Computed values

[SevenNet-0 (machine-learned potential)] B2 PdAl [Pm-3m]: volume = 14.6 A^3/atom
[PBE] Nb3Co5Ni3 [Cm]: volume = 12.5 A^3/atom
[PET-OMat-S (machine-learned potential)] Ni3RuSi8 [#221]: volume = 13.8 A^3/atom
[PET-MAD-S 1.6 (machine-learned potential)] pyrite-type palladium diselenide: volume = 20.5 A^3/atom [experiment: PdSe2 (Pbca): volume 21.20 Å³/atom (diffraction)]
[PET-OMat-S (machine-learned potential)] ordered Cd0.5Zn0.5Se [#115]: volume = 26.6 A^3/atom
[PET-OMAD-S+D3(BJ) (machine-learned potential)] ordered Cd0.5Zn0.5Te [#115]: volume = 29.9 A^3/atom
[MACE-MPA-0 (machine-learned potential)] BaMgGe [P4/nmm]: volume = 29.2 A^3/atom [experiment: volume 28.42 Å³/atom (diffraction)]
[SevenNet-0 (machine-learned potential)] MnFeIn4O8 [#216] (remark: not the ground state): volume = 13.6 A^3/atom
[PBEsol] hcp Al [P63/mmc]: volume = 16.3 A^3/atom [experiment: Al (Fm-3m): volume 16.41 Å³/atom (diffraction)]
[SevenNet-0 (machine-learned potential)] LaLuO3 (lanthanum lutetium oxide) [#156]: volume = 14.8 A^3/atom
[r2SCAN] InS (indium(II) sulfide) [#140]: volume = 25.6 A^3/atom [experiment: InS (Pnnm): volume 23.29 Å³/atom (diffraction)]
[EAM (force field)] NiFe [#166]: volume = 11.2 A^3/atom [experiment: NiFe (P4/mmm): volume 11.49 Å³/atom (diffraction)]